anatase (TiO₂) by DFT-HSE06 => volume per atom 11.3 Å³ per atom; vs experiment: volume 11.17 Å³/atom (diffraction)
ZrReSn2S8 [C2/m] by DFT-PBEsol => volume per atom 22.4 Å³ per atom
At3 In1 [#12] by DFT (LDA) => volume per atom 40.7 Å³ per atom
Mg1 Pb2 Sn1 Te4 [#12], under 3 GPa pressure by optB88-vdW => volume per atom 31.0 Å³ per atom